Simulation summary

With DFT-r2SCAN, we obtain for a lutetium substitutional on molybdenum (LuMo) in γ-MoC (1 in 18) a unit cell dimension a of 2.932 Å, a length of lattice vector c of 2.828 Å, an average distance from the dopant site to its 6 nearest neighbors of 2.318 Å and a relative change in volume per atom of 1.853 %. With BEEF-vdW, we obtain for a neutral tungsten monovacancy (v_W) in V2WFe (space group #225) (32-atom cell, from the pure elements) a defect formation energy of 1.7 eV. With r2SCAN+rVV10, we obtain for the (010) surface of SrMg3SnN4 (space group Cm) (6.9 Å film) an ionization energy of 4.1 eV. With MS0, we obtain for HfTiAuCu (space group #99) a calculated VBM–CBM gap of 0.0 eV. With DFT-PBEsol, we obtain for YPd2Sb (space group #194) a mean atomic volume of 20 Å3/atom. With PBEsol+SOC, we obtain for the (100) facet of IrCo7Ni2 (space group #12) (6.2 Å film) an electronic density of states near the Fermi level (within about 0.2 eV) of 1.336 states/eV per atom, a maximum atom-resolved spin moment of 1.840 Bohr magnetons and a largest single-atom μ_orb (magnitude) of 0.137 Bohr magnetons. With DFT (LDA), we obtain for a neutral aluminum interstitial (Al_i) in ScAl2 (space group #65) (72-atom cell) an electronic density of states near the Fermi level (within about 0.4 eV) of 0.420 states/eV per atom. Experiment gives CrSi (P213) a formation enthalpy of -53.3 kJ/mol (298 K, Knudsen effusion mass spectrometry). With DFT-r2SCAN, we obtain for CrSi (space group P4/nmm) a formation enthalpy of -0.1 eV/atom. Calculations on a two-dimensional crystal of Hf2SnS6 (space group #162) (2 layers) with DFT (LDA) yield an ionization energy of 6.7 eV. With rVV10, we obtain for a neutral tellurium interstitial (Te_i) in ordered MoS1.5Te0.5 (space group #10) (24-atom cell, from the pure elements) (remark: doubtful: the cell, or its vacuum, may be too small for this result) a defect formation energy of 2.5 eV. Calculations on ordered Si0.25Ge8.75C (space group #160) with DFT-r2SCAN yield a unit cell dimension a of 7.757 Å and a length of lattice vector c of 47.48 Å. With SevenNet-l3i5 (machine-learned potential), we obtain for a neutral copper monovacancy (VCu) (7-fold site) in SrCu3Ge2 (space group #194) (36-atom cell, from the pure elements) a defect formation energy of 0.3 eV. Calculations on Fe substituting for Co in TiCoSi (space group P-62m) (1 in 9) with HSE12 yield an electronic density of states near the Fermi level (within about 0.4 eV) of 0.292 states/eV per atom. Calculations on Ca4La (space group R-3m) with PET-OMat-S (machine-learned potential) yield a min. optical phonon freq. at Γ (imag. as negative) of 32.83 cm-1. With DFT-PBEsol, we obtain for a tantalum substitutional on gallium (TaGa) in Cr2GaC MAX phase (space group #194) (1 in 8) a unit cell dimension a of 2.824 Å, a length of lattice vector c of 12.54 Å, an average distance from the dopant site to its 12 nearest neighbors of 2.749 Å and a relative change in volume per atom of 0.790 %. With DFT-PBEsol, we obtain for ordered ZnSn0.5Ge0.5As0.5Sb1.5 (space group #1) an electronic density of states near the Fermi level (within about 0.4 eV) of 0.070 states/eV per atom and a ΔH_mix relative to Zn2Sn2AsSb3 (C2) and Zn2Ge2AsSb3 (C2) of 4.893 meV/atom. With HSE12s+SOC, we obtain for a two-dimensional crystal of ordered In0.875Ga0.125Se (space group #8) (2 layers) a me* of 0.17 m_0. With DFT-r2SCAN, we obtain for the neutral hydrogen interstitial (H_i) in Cs2RuCl2Br4 (space group #139) (36-atom cell, from the pure elements) (remark: doubtful: it includes the strain energy of another functional's geometry) a defect formation energy of 0.3 eV. Calculations on the (100) facet of ordered GaP0.6Sb0.4 (space group #44) (8.1 Å film) with DFT-r2SCAN yield a specific surface energy of 0.7 J m-2. Calculations on a copper substitutional on gallium (Cu_Ga) in V2GaC (space group #194) (1 in 8) with DFT-HSE06 (remark: doubtful: it includes the strain energy of another functional's geometry) yield a substitution energy of 1.0 eV. With r2SCAN+D3(BJ)-ATM, we obtain for a sulfur substitutional on phosphorus (SP) (site 5 of 8) in ordered In0.875Ga0.125P (space group #8) (1 in 16) (remark: doubtful: it includes the strain energy of another functional's geometry) a substitution energy of 0.2 eV. With DFT-r2SCAN, we obtain for a germanium substitutional on boron (Ge_B) in BaB2VO6 (space group #148) (1 in 8) a unit cell dimension a of 4.988 Å, a length of lattice vector c of 17.15 Å, an average distance from the dopant site to its 3 nearest neighbors of 1.777 Å and a relative change in volume per atom of 4.529 %. With DFT-r2SCAN, we obtain for a neutral phosphorus interstitial (P_i) in ordered In0.4Ga0.6P (space group #5) (30-atom cell) a displacement d_max of the most displaced host atom of 1.002 Å. With DFT-HSE06, we obtain for a vanadium substitutional on tin in Sr2SnO4 (space group #64) (1 in 4) a unit cell dimension a of 5.675 Å, a lattice parameter b of 12.42 Å, a length of lattice vector c of 5.735 Å, an average distance from the dopant site to its 6 nearest neighbors of 1.944 Å and a relative change in volume per atom of -2.549 %. With MS-B86bl, we obtain for a lead substitutional on mercury (PbHg) in hexagonal HgO (1 in 12) (remark: doubtful: it includes the strain energy of another functional's geometry) a substitution energy of -1.1 eV. Calculations on the (10-11) facet of CaAg2S2 (space group #164) (9.5 Å film) with DFT (LDA) yield an ionization energy of 5.0 eV. Calculations on the (100) facet of BaSrZnP2 (space group #36) (6.4 Å film) with DFT-r2SCAN yield an average distance from each atom to its closest neighbor of 2.644 Å, an extent of the slab's atomic coordinates along the surface normal of 6.141 Å and a shortest interatomic distance d_min of 2.249 Å. Calculations on the (001) surface of RhPtPd4 (space group C2/m) (8.4 Å film) with HSE12 yield a work function Φ of 5.2 eV. When bulk SrCu2As2 (I4/mmm) is measured, the band gap is 0 eV (metallic, no gap). With DFT-r2SCAN, we obtain for the (100) facet of SrCu2As2 (space group #129) (6.4 Å film) a calculated VBM–CBM gap of 0.0 eV. With DFT-r2SCAN, we obtain for a neutral niobium-on-manganese antisite defect (NbMn) in NbMnRu2 (space group #123) (32-atom cell, from the pure elements) a defect formation energy of -0.2 eV. Calculations on a neutral nickel monovacancy (VNi) (site 2 of 2) in CoNi2CuAl4 (space group #99) (32-atom cell) with vdW-DF2 yield an electronic density of states near the Fermi level (within about 0.4 eV) of 0.366 states/eV per atom, a spin polarization near the Fermi level of 5.16 %, a M_tot per cell of 1.852 Bohr magnetons and a maximum atom-resolved spin moment of 0.489 Bohr magnetons. With DFT-r2SCAN, we obtain for a nitrogen substitutional on oxygen (NO) (next to 4 Sr) in Sr2Ru2O7 (space group #141) (1 in 28) an electronic density of states near the Fermi level (within about 0.4 eV) of 0.314 states/eV per atom, a spin polarization near the Fermi level of -73.52 % and a maximum atom-resolved spin moment of 1.694 Bohr magnetons.